First-principles data

- MgZnSiGeO6 (R3): HSE06@PBE computed lowest direct band-gap energy E_dir 5.263 eV
- BiAg5S4Cl2 (Amm2, #38): r²SCAN computed lowest direct band-gap energy E_dir 0.168 eV
- monoclinic zinc tungstate, +2% biaxial strain parallel to (100), zero out-of-plane strain: mBJ computed lowest direct band-gap energy E_dir 4.015 eV
- AlGa3N4 (P3m1, #156), (0001) plane strained biaxially by +0.5%: GLLB-SC computed lowest direct band-gap energy E_dir 3.993 eV; vs experiment: AlGa3N4 (alloy, P63mc): band gap = 3.95 eV (film, 106 nm, 300 K, spectroscopic ellipsometry)
- CuAgCl2 (P-4m2): GW (G0W0 from PBE) computed lowest direct band-gap energy E_dir 1.306 eV
- AlBN2 (Pmm2, #25): PBEsol+D3 computed lowest direct band-gap energy E_dir 2.397 eV
- HfSiC2 (P6_3mc, #186): HSE06@PBE computed lowest direct band-gap energy E_dir 1.922 eV
- HfTiO4 (I-4m2), +0.8% biaxial strain in the (001) plane: HSEsol computed lowest direct band-gap energy E_dir 3.991 eV
- lithium orthotellurate (R-3, #148), (0001) plane strained biaxially by +2.4%: HSE06@PBE computed lowest direct band-gap energy E_dir 4.991 eV
- Li2TiO3 (Immm), +3.38% shear strain between [001] and [100]: PBE0 computed lowest direct band-gap energy E_dir 4.644 eV
- Li5NCl2 (R-3m, #166), P = 6 GPa: PBEsol computed lowest direct band-gap energy E_dir 2.545 eV
- Sr4ZrTi3O12 (Pmmm), at 4 GPa: PBE computed lowest direct band-gap energy E_dir 2.179 eV